DFT results

In experiments on Ag2 Ca1 Ge2 (I4/mmm), the volume is 20.49 Å³/atom (diffraction). Within PET-MAD-S 1.6 (machine-learned potential), Ag2 Ca1 Ge2 (I4/mmm) is found to have a volume of 20 Å³/atom.